1. brannerite-type V2MgO6: DFT (PBE) (remark: it relaxed far from the starting structure) unit-cell edge length a 10.106 Å, b-axis lattice constant 3.474 Å, lattice parameter c 7.092 Å, lattice angle β 96.61 °; vs experiment: a = 9.296, b = 3.5, c = 6.741 Å (monoclinic brannerite-type, powder XRD, on the paper's own axes)
2. hexagonal Co3CeB2 in P6/mmm, #191: DFT (LDA) unit-cell edge length a 4.937 Å, lattice parameter c 2.956 Å; vs experiment: a = 5.061, c = 3.038 Å (diffraction)
3. monoclinic In2Li2GeS6 in Cc, #9: r2SCANh unit-cell edge length a 12.273 Å, b-axis lattice constant 7.153 Å, lattice parameter c 12.222 Å, lattice angle β 110.05 °; vs experiment: a = 12.165, b = 7.084, c = 12.131 Å (single crystal, 296 K, single-crystal diffraction, on the paper's own axes)
4. rocksalt NaF in Fm-3m, #225: DFT (PBE) unit-cell edge length a 4.701 Å; vs experiment: a = 4.62 Å (cubic)